DFT results

Calculations on HfZrAs2 [P-6m2] with r2SCAN yield a mean atomic volume of 20.1 Å3/atom.
Calculations on Ag₃AlCa₂Ge₄ [P4̄m2] with r2SCAN yield a mean atomic volume of 20.3 Å3/atom.
Calculations on ordered Mg₀.₂₅Zn₀.₇₅Cu [P4/mmm] with r2SCAN yield a mean atomic volume of 13.0 Å3/atom.
With r2SCAN+U+rVV10, we obtain for Cl₆CrCsIn₂ [Pmn2₁] a mean atomic volume of 28.5 Å3/atom.
With r2SCAN, we obtain for Ca2Mg3In2 [C2/m] a mean atomic volume of 27.6 Å3/atom.
In experiments on C24H12B2N4S4 (P-1), the volume is 12.53 Å³/atom (173 K, diffraction). Calculations on C₂₄H₁₂B₂N₄S₄ [P1̄] with r2SCAN+rVV10 yield a mean atomic volume of 11.9 Å3/atom.
Calculations on MnCuZn4 [P4/mmm] with r2SCAN yield a mean atomic volume of 13.6 Å3/atom.
With r2SCAN, we obtain for As₂CaCo [P4/nmm] a mean atomic volume of 19.0 Å3/atom.
Calculations on SrMgPdGa [R3m] with r2SCAN yield a mean atomic volume of 24.8 Å3/atom.
Calculations on Cl₅CuMgRb₂ [Cmc2₁] with r2SCAN+rVV10 yield a mean atomic volume of 26.0 Å3/atom.
With r2SCAN+rVV10, we obtain for CsGaGeSe₃ [Cmcm] a mean atomic volume of 28.8 Å3/atom.
Calculations on F₆Fr₃Ir [C2/m] with r2SCAN yield a mean atomic volume of 22.8 Å3/atom.
Calculations on Rb2Cu3PaCl12 [C2/m] with r2SCAN+U+rVV10 yield a mean atomic volume of 28.6 Å3/atom.
With r2SCAN, we obtain for Ni₅Si₃ [C2/c] a mean atomic volume of 11.2 Å3/atom.
With r2SCAN, we obtain for Cu₅Ni₆Zn [Immm] a mean atomic volume of 11.0 Å3/atom.
Experiment gives Rb2S4W (Pnma) a volume of 29.87 Å³/atom (diffraction). Calculations on Rb₂S₄W [Pnma] with r2SCAN+rVV10 yield a mean atomic volume of 29.8 Å3/atom.
With r2SCAN+rVV10, we obtain for AgAu₂FrS₂ [C2/m] a mean atomic volume of 28.7 Å3/atom.
Calculations on O₆Se₂Th [Pna2₁] with r2SCAN yield a mean atomic volume of 15.1 Å3/atom.
In the lab, BiO3Sr (P21/c) shows a volume of 15.38 Å³/atom (diffraction). With r2SCAN, we obtain for BiO₃Sr [R3̄] a mean atomic volume of 15.7 Å3/atom.
Calculations on F₁₈Nb₃ORb₅ [I4cm] with r2SCAN yield a mean atomic volume of 17.2 Å3/atom.
With r2SCAN, we obtain for AsO₇Sc₃ [R3m] a mean atomic volume of 13.6 Å3/atom.
Calculations on Cs4BrCl3 [Pm-3m] with r2SCAN+rVV10 yield a mean atomic volume of 43.0 Å3/atom.
Calculations on BaCaSe2 [R3m] with r2SCAN+rVV10 yield a mean atomic volume of 30.5 Å3/atom.
With r2SCAN, we obtain for AlCu₄Zn [C2/m] a mean atomic volume of 12.2 Å3/atom.
With r2SCAN, we obtain for Al₂NaRbSi₂ [P4mm] a mean atomic volume of 25.1 Å3/atom.
With r2SCAN+U+rVV10, we obtain for Br₈CsFe₂K [P1̄] a mean atomic volume of 37.1 Å3/atom.
Calculations on CeCu₂LaO₂Se₂ [P4mm] with r2SCAN yield a mean atomic volume of 17.9 Å3/atom.
With r2SCAN, we obtain for LaMgReO6 [P312] a mean atomic volume of 13.3 Å3/atom.
Calculations on BiCs₂O₄Tl [I4̄] with r2SCAN yield a mean atomic volume of 23.6 Å3/atom.
With r2SCAN, we obtain for K4Os2O9 [C2] a mean atomic volume of 17.0 Å3/atom.
Calculations on SrInPaO5 [C2/c] with r2SCAN yield a mean atomic volume of 16.9 Å3/atom.
Calculations on Sr2MgZn2Sn2(PO4)4 [P1] with r2SCAN yield a mean atomic volume of 14.5 Å3/atom.